Simulation summary

formula  space group  system  measured  theory  remark  result
W6PtRh  No. 123  at 3 GPa  -  GGA-PBEsol  -  volume per atom 15.2 A^3/atom
C4H5NO3  P212121  at 3 GPa  -  HSE06+D3  -  theoretical electronic band gap 5.70 eV
Mn2Ta5  No. 139  -  -  GGA-PBEsol  -  total magnetic moment per atom 0.09 μ_B/atom
Hf2MnNi3  No. 166  spins parallel  -  r²SCAN  -  D(E) averaged from about 0.4 eV below to about 0.4 eV above E_F 0.738 states/eV per atom; near-E_F spin polarization -21.68 %; maximum spin magnetic moment on a single atom 3.121 μ_B
W2Si3  No. 12  -  -  r²SCAN  -  volume per atom 15.4 A^3/atom
ZrCo2Sb  No. 194  -  -  HSE  -  volume per atom 15.2 A^3/atom
rhombohedral barium bismuthate  No. 148  -  volume 16.52 Å³/atom (diffraction)  CHGNet 0.3.0 (machine-learned potential)  -  volume per atom 17.2 A^3/atom
Mg2Al  No. 11  -  -  revTPSS  -  formation energy from the elements 0.04 eV per atom
tungsten disulfide  -  isolated sheet  -  GGA-PBEsol  -  lowest zone-centre optic mode frequency (negative when imaginary) 295.0 cm⁻¹
Ga2Al3N5  No. 12  -  -  SevenNet-l3i5 (machine-learned potential)  without LO-TO splitting  top zone-centre optical mode 650 cm⁻¹
Pd3In2  P-3m1  -  -  M06-SX  -  theoretical electronic band gap 0.00 eV
ZrTiZnGa  No. 119  -  -  PET-OMat-S (machine-learned potential)  -  bulk modulus K 105 GPa
Mn6Fe3Co2Ni  No. 8  Cm order with 67% unlike pairs  -  HSE  -  theoretical electronic band gap 0.00 eV
scheelite-type lead tungstate  -  +0.5% uniaxial strain along [001]  -  r²SCAN  -  electron effective mass 1.02 m0
FeCo2Ge4  C2/m  -  -  MACE-MPA-0 (machine-learned potential)  -  formation energy from the elements -0.12 eV per atom
TiPt2Al4  R-3m  -  -  r²SCAN  -  formation energy from the elements -0.95 eV per atom
VCd3  No. 221  on the lattice of NbCd3  -  r²SCAN  -  mean nearest-neighbour distance 3.025 angstrom; mean bond length between the V site and its 12 nearest neighbours 3.025 angstrom
GeSiO4  No. 43  +1.5% uniaxial strain along [001]  -  GGA-PBEsol  -  volume per atom 15.2 A^3/atom
In3Ga2P2As3  No. 160  -  -  r²SCAN  -  volume per atom 25.1 A^3/atom
NiAgAl4  P3m1  -  -  PET-OMat-S (machine-learned potential)  -  volume per atom 15.3 A^3/atom
tin disulfide  -  isolated sheet  -  GGA-PBEsol  -  electron affinity 5.23 eV
LaMnCuP2  F222  -  -  GGA-PBEsol  -  volume per atom 16.2 A^3/atom
AgCuBi2O2S2  No. 115  -  -  HSE06+D3(BJ)  doubtful: it includes the strain energy of another functional's geometry  formation energy from the elements -0.75 eV per atom
carbon ditelluride  No. 136  at 2 GPa  -  rVV10  -  theoretical electronic band gap 0.35 eV